Calculated properties

[r2SCAN] GdMoO₄Cl in C2/m, calculated at 300 K: a-axis phonon thermal conductivity κ_ph = 1.8 W/mK, lattice thermal conductivity along the b axis = 1.7 W/mK, LTC along the c-axis = 2.0 W/mK
[r2SCAN] half-Heusler LiAlGe, calculated at 300 K: phonon thermal conductivity = 18 W/mK, isotopically pure κ_ph = 19 W/mK, κ_ph with boundary scattering for 100 nm grains = 8.9 W/mK, lattice thermal diffusivity = 8.9 mm²/s, heat capacity at constant volume (C_v) = 2.04 MJ/(m³ K), anharmonic linewidth/frequency (heat-capacity-weighted, %) = 0.87
[r2SCAN] magnesium orthosilicate in Cmc2₁, calculated at 300 K: a-axis phonon thermal conductivity κ_ph = 14 W/mK, lattice thermal conductivity along the b axis = 6.8 W/mK, LTC along the c-axis = 9.0 W/mK [measured: Mg2SiO4 (forsterite, Pnma): thermal conductivity 5.12 W/(m K) (average over directions), thermal conductivity 5.15 W/(m K) (295 K)]
[r2SCAN] Sr₃SeO₆ in P2₁/c, calculated at 300 K: phonon thermal conductivity = 1.7 W/mK, isotopically pure κ_ph = 1.7 W/mK, κ_ph with boundary scattering for 100 nm grains = 1.5 W/mK, lattice thermal diffusivity = 0.72 mm²/s, heat capacity at constant volume (C_v) = 2.37 MJ/(m³ K), anharmonic linewidth/frequency (heat-capacity-weighted, %) = 3.6
[r2SCAN+rVV10] Rb₃BAs₂ in C2/c, calculated at 300 K: a-axis phonon thermal conductivity κ_ph = 0.67 W/mK, lattice thermal conductivity along the b axis = 0.49 W/mK, LTC along the c-axis = 0.68 W/mK
[r2SCAN] Ba₄YbRu₃O₁₂ in Cm, calculated at 300 K: phonon thermal conductivity = 2.1 W/mK, isotopically pure κ_ph = 2.1 W/mK, κ_ph with boundary scattering for 100 nm grains = 1.7 W/mK, lattice thermal diffusivity = 0.87 mm²/s, heat capacity at constant volume (C_v) = 2.37 MJ/(m³ K), anharmonic linewidth/frequency (heat-capacity-weighted, %) = 2.3
[r2SCAN+U] alpha-cobalt pyrophosphate, calculated at 300 K: phonon thermal conductivity = 3.5 W/mK, isotopically pure κ_ph = 3.5 W/mK, κ_ph with boundary scattering for 100 nm grains = 2.7 W/mK, lattice thermal diffusivity = 1.4 mm²/s, heat capacity at constant volume (C_v) = 2.47 MJ/(m³ K), anharmonic linewidth/frequency (heat-capacity-weighted, %) = 2.2
[r2SCAN+rVV10] actinium chloride in P6₃/m, calculated at 600 K: phonon thermal conductivity = 1.4 W/mK, isotopically pure κ_ph = 1.4 W/mK, κ_ph with boundary scattering for 100 nm grains = 1.1 W/mK, lattice thermal diffusivity = 0.95 mm²/s, heat capacity at constant volume (C_v) = 1.43 MJ/(m³ K), anharmonic linewidth/frequency (heat-capacity-weighted, %) = 4.4
[r2SCAN+U] Ba3MnTa2O9 in P-3m1, at 600 K: phonon thermal conductivity = 2.4 W/mK, isotopically pure κ_ph = 2.4 W/mK, κ_ph with boundary scattering for 100 nm grains = 2.1 W/mK, lattice thermal diffusivity = 0.87 mm²/s, heat capacity at constant volume (C_v) = 2.78 MJ/(m³ K), anharmonic linewidth/frequency (heat-capacity-weighted, %) = 5.0
[r2SCAN+U] La₃VO₆ in Cmc2₁, calculated at 600 K: a-axis phonon thermal conductivity κ_ph = 1.6 W/mK, lattice thermal conductivity along the b axis = 1.4 W/mK, LTC along the c-axis = 1.9 W/mK
[r2SCAN] orthorhombic Sm₂TiO₅, calculated at 600 K: a-axis phonon thermal conductivity κ_ph = 2.8 W/mK, lattice thermal conductivity along the b axis = 5.0 W/mK, LTC along the c-axis = 3.0 W/mK
[r2SCAN] K₂MoO₂(P₂O₇) in C2/c, calculated at 300 K: a-axis phonon thermal conductivity κ_ph = 0.63 W/mK, lattice thermal conductivity along the b axis = 0.59 W/mK, LTC along the c-axis = 1.2 W/mK
[r2SCAN] La₃InO₆ in Cmc2₁, calculated at 600 K: a-axis phonon thermal conductivity κ_ph = 1.7 W/mK, lattice thermal conductivity along the b axis = 1.6 W/mK, LTC along the c-axis = 2.1 W/mK
[r2SCAN] MgAl₃SiO₆(BO₃) in Pnma, calculated at 600 K: a-axis phonon thermal conductivity κ_ph = 4.0 W/mK, lattice thermal conductivity along the b axis = 7.3 W/mK, LTC along the c-axis = 6.0 W/mK
[r2SCAN+rVV10] TlDySe₂ in R-3m, calculated at 600 K: a-axis phonon thermal conductivity κ_ph = 0.80 W/mK, lattice thermal conductivity along the b axis = 0.80 W/mK, LTC along the c-axis = 0.61 W/mK
[r2SCAN] magnesium hydrogen selenite in P2₁/c, calculated at 300 K: phonon thermal conductivity = 3.0 W/mK, isotopically pure κ_ph = 3.1 W/mK, κ_ph with boundary scattering for 100 nm grains = 2.4 W/mK, lattice thermal diffusivity = 1.4 mm²/s, heat capacity at constant volume (C_v) = 2.21 MJ/(m³ K), anharmonic linewidth/frequency (heat-capacity-weighted, %) = 3.2
[r2SCAN+rVV10] HgCdSe₂ in Pmn2₁, calculated at 300 K: phonon thermal conductivity = 0.58 W/mK, isotopically pure κ_ph = 0.58 W/mK, κ_ph with boundary scattering for 100 nm grains = 0.48 W/mK, lattice thermal diffusivity = 0.41 mm²/s, heat capacity at constant volume (C_v) = 1.40 MJ/(m³ K), anharmonic linewidth/frequency (heat-capacity-weighted, %) = 7.5
[r2SCAN] BaBiAsO₆ in P312, calculated at 600 K: phonon thermal conductivity = 2.4 W/mK, isotopically pure κ_ph = 2.4 W/mK, κ_ph with boundary scattering for 100 nm grains = 2.0 W/mK, lattice thermal diffusivity = 0.97 mm²/s, heat capacity at constant volume (C_v) = 2.47 MJ/(m³ K), anharmonic linewidth/frequency (heat-capacity-weighted, %) = 3.2
[r2SCAN+U] Rb₂Ni₂TeO₆ in C2/m, calculated at 600 K: a-axis phonon thermal conductivity κ_ph = 2.1 W/mK, lattice thermal conductivity along the b axis = 2.1 W/mK, LTC along the c-axis = 1.3 W/mK
[r2SCAN] K2PtC2 in P-3m1, at 600 K: phonon thermal conductivity = 3.8 W/mK, isotopically pure κ_ph = 3.8 W/mK, κ_ph with boundary scattering for 100 nm grains = 3.2 W/mK, lattice thermal diffusivity = 2.3 mm²/s, heat capacity at constant volume (C_v) = 1.60 MJ/(m³ K), anharmonic linewidth/frequency (heat-capacity-weighted, %) = 6.1
[r2SCAN] Na3BN2 in P21/c, at 300 K: a-axis phonon thermal conductivity κ_ph = 2.7 W/mK, lattice thermal conductivity along the b axis = 2.3 W/mK, LTC along the c-axis = 2.7 W/mK
[r2SCAN+U] Cu₂FeAlO₄ in P-3m1, calculated at 300 K: a-axis phonon thermal conductivity κ_ph = 24 W/mK, lattice thermal conductivity along the b axis = 24 W/mK, LTC along the c-axis = 42 W/mK
[r2SCAN] Mg₂RhIrO₈ in Cmmm, calculated at 600 K: a-axis phonon thermal conductivity κ_ph = 7.4 W/mK, lattice thermal conductivity along the b axis = 5.4 W/mK, LTC along the c-axis = 19 W/mK
[r2SCAN+U] CuFe5O8 in F-43m, at 600 K: phonon thermal conductivity = 4.2 W/mK, isotopically pure κ_ph = 4.2 W/mK, κ_ph with boundary scattering for 100 nm grains = 2.9 W/mK, lattice thermal diffusivity = 1.1 mm²/s, heat capacity at constant volume (C_v) = 3.62 MJ/(m³ K), anharmonic linewidth/frequency (heat-capacity-weighted, %) = 5.1
[r2SCAN] NaPrO2 in I41/amd, at 600 K: phonon thermal conductivity = 2.9 W/mK, isotopically pure κ_ph = 2.9 W/mK, κ_ph with boundary scattering for 100 nm grains = 2.2 W/mK, lattice thermal diffusivity = 1.1 mm²/s, heat capacity at constant volume (C_v) = 2.51 MJ/(m³ K), anharmonic linewidth/frequency (heat-capacity-weighted, %) = 7.8
[r2SCAN+rVV10] 2H-tungsten disulfide in P6₃/mmc, calculated at 300 K: a-axis phonon thermal conductivity κ_ph = 200 W/mK, lattice thermal conductivity along the b axis = 200 W/mK, LTC along the c-axis = 1.9 W/mK [measured: thermal conductivity 124 W/(m K) (in the basal plane, 295 K), thermal conductivity 1.7 W/(m K) (along c, 295 K)]
[r2SCAN] SrHfN2 in P4/nmm, at 600 K: a-axis phonon thermal conductivity κ_ph = 3.4 W/mK, lattice thermal conductivity along the b axis = 3.4 W/mK, LTC along the c-axis = 2.8 W/mK
[r2SCAN+U] FeAs3O9 in Cc, at 600 K: phonon thermal conductivity = 1.4 W/mK, isotopically pure κ_ph = 1.4 W/mK, κ_ph with boundary scattering for 100 nm grains = 1.3 W/mK, lattice thermal diffusivity = 0.51 mm²/s, heat capacity at constant volume (C_v) = 2.70 MJ/(m³ K), anharmonic linewidth/frequency (heat-capacity-weighted, %) = 6.6
[r2SCAN] CaBe₂P₂ in P-3m1, calculated at 300 K: a-axis phonon thermal conductivity κ_ph = 26 W/mK, lattice thermal conductivity along the b axis = 26 W/mK, LTC along the c-axis = 17 W/mK
[r2SCAN] Zr₂O(AsO₄)₂ in C2/m, calculated at 600 K: phonon thermal conductivity = 1.8 W/mK, isotopically pure κ_ph = 1.8 W/mK, κ_ph with boundary scattering for 100 nm grains = 1.7 W/mK, lattice thermal diffusivity = 0.70 mm²/s, heat capacity at constant volume (C_v) = 2.61 MJ/(m³ K), anharmonic linewidth/frequency (heat-capacity-weighted, %) = 6.1
[r2SCAN] InGaIrO₆ in P-31c, calculated at 600 K: a-axis phonon thermal conductivity κ_ph = 4.9 W/mK, lattice thermal conductivity along the b axis = 4.9 W/mK, LTC along the c-axis = 4.3 W/mK
[r2SCAN+U] sarcopside-type cobalt phosphate, calculated at 600 K: phonon thermal conductivity = 2.4 W/mK, isotopically pure κ_ph = 2.4 W/mK, κ_ph with boundary scattering for 100 nm grains = 2.1 W/mK, lattice thermal diffusivity = 0.73 mm²/s, heat capacity at constant volume (C_v) = 3.25 MJ/(m³ K), anharmonic linewidth/frequency (heat-capacity-weighted, %) = 4.7